{"formula": "Tb2CdO2Cl4", "sg": "P-3m1", "case": "temperature: 300", "xc": "Boltzmann equation in r2SCAN+rVV10", "average κ_L at room temperature (BTE, r2SCAN) [W m-1 K-1]": 7.28, "lowest principal lattice thermal conductivity at room temperature from the phonon Boltzmann equation with r2SCAN force constants [W m-1 K-1]": 0.66, "lattice thermal conductivity anisotropy κ_max/κ_min at room temperature (dispersion-corrected r2SCAN)": 16.1, "mode-averaged phonon linewidth normalized by frequency at room temperature in r2SCAN with van der Waals corrections [%]": 2.1, "relative coherence contribution to the lattice thermal conductivity at room temperature (BTE, r2SCAN) [%]": 2}
{"formula": "HfZrAsBr2", "sg": "P3m1", "xc": "r2SCAN+rVV10", "calculated E_gap [eV]": 0.00}
{"formula": "TiNiBe4", "sg": "P-6m2", "xc": "DFT-r2SCAN", "volume [A^3/atom]": 9.9}
{"formula": "Ba2CuAsS", "sg": "P63/mmc", "xc": "DFT-r2SCAN", "mass density [g/cm^3]": 5.24, "ΔE vs. competing phases [meV per atom]": 11, "cohesive energy E_c [eV/atom]": 4.26}
{"formula": "lutetium orthophosphate (LuPO4)", "sg": "Cmcm", "xc": "PBEsol, at 300 K with vibrations", "atomic volume at room temperature with phonon contributions (PBEsol) [A^3/atom]": 11.64, "experiment": "LuPO4 (I41/amd): volume 11.40 Å³/atom (diffraction)"}
{"formula": "LiHo(CO3)2", "sg": "R-3", "xc": "DFT-r2SCAN", "remark": "4f moments left out", "magnetic moment [μ_B/atom]": 0.00}
{"formula": "Ni2Cr2S5", "sg": "C2/m", "xc": "DFT-r2SCAN", "volume [A^3/atom]": 16.2}
{"formula": "cadmium phosphorus triselenide (Cd2P2Se6)", "sg": "R-3", "xc": "r2SCAN+rVV10 with independent particles and HSE06's gap", "independent-particle electronic dielectric constant": 7.31, "spread in the absorption edge across light polarizations [eV]": 0.37, "theoretical maximum solar cell efficiency for a film 500 nm thick [%]": 7.0, "α(589 nm) [per μm]": 0.00}
{"formula": "LaTc2Si2B", "sg": "P4/mmm", "xc": "DFT-PBEsol", "mean linear thermal expansion coefficient at room temperature (full QHA, PBEsol) [×10⁻⁶ K⁻¹]": 7.1, "PBEsol percentage of the other modes' thermal expansion cancelled at room temperature by phonons that stiffen on expansion [%]": 0.0}
{"formula": "Pr4Sc5Rh7O24", "sg": "P21/c", "xc": "DFT-r2SCAN", "mass density [g/cm^3]": 6.86, "ΔE vs. competing phases [meV per atom]": 47}
{"formula": "tetraphosphorus trisulfide (P4S3)", "sg": "R3m", "xc": "DFT-HSE06", "calculated E_gap [eV]": 3.20}
{"formula": "LiRh6B4", "sg": "P-6m2", "xc": "PBEsol with the coupling to phonons", "electronic heat capacity coefficient γ_el [mJ/(mol K²)]": 14.92}
{"formula": "zirconium dialuminide (ZrAl2)", "sg": "Fd-3m", "xc": "DFT-r2SCAN", "ΔE_f [eV/atom]": -0.60, "experiment": "ZrAl2 (P63/mmc): formation enthalpy -162 kJ/mol, or -0.5597 eV/atom (Knudsen effusion)"}
{"formula": "K2Na2CdP2", "sg": "R-3m", "xc": "r2SCAN+rVV10", "ΔE_f [eV/atom]": -0.40}
{"formula": "Li5VO2F4", "sg": "P-3m1", "xc": "DFT-HSE06", "calculated E_gap [eV]": 2.53}
{"formula": "cubic perovskite caesium cadmium fluoride", "sg": "Pm-3m", "xc": "DFT-r2SCAN", "static relative permittivity": 8.1}
{"formula": "CsBaP", "sg": "P4/nmm", "xc": "r2SCAN+rVV10", "ΔE_f [eV/atom]": -0.88}
{"formula": "LiSbP2Se6", "sg": "R-3", "xc": "G0W0 with spin-orbit coupling", "calculated E_gap [eV]": 2.20}
{"formula": "Ag3IrNb2S6", "sg": "R-3m", "xc": "r2SCAN+rVV10", "magnetic moment [μ_B/atom]": 0.00}
{"formula": "Rb2NbO3F", "sg": "I4mm", "xc": "DFT-r2SCAN", "ΔE_f [eV/atom]": -2.78}
{"formula": "Pt3Hg", "sg": "P4/mmm", "xc": "DFT-PBEsol", "magnetic moment [μ_B/atom]": 0.00}
{"formula": "AgZnAl", "sg": "Pnma", "xc": "DFT-r2SCAN", "magnetic moment [μ_B/atom]": 0.00}
{"formula": "zinc aluminum sulfide (ZnAl2S4)", "sg": "R-3m", "case": "gap: HSE06, wavelength: 589, thickness: 500", "xc": "r2SCAN with independent particles and HSE06's gap, at 589 nm", "refractive index at 589 nm (for photon energies below the direct gap)": 2.35, "optical birefringence at λ = 589 nm (provided ħω is below the direct bandgap)": 0.076}
{"formula": "ScCuAu", "sg": "Cmcm", "xc": "DFT-r2SCAN", "magnetic moment [μ_B/atom]": 0.00}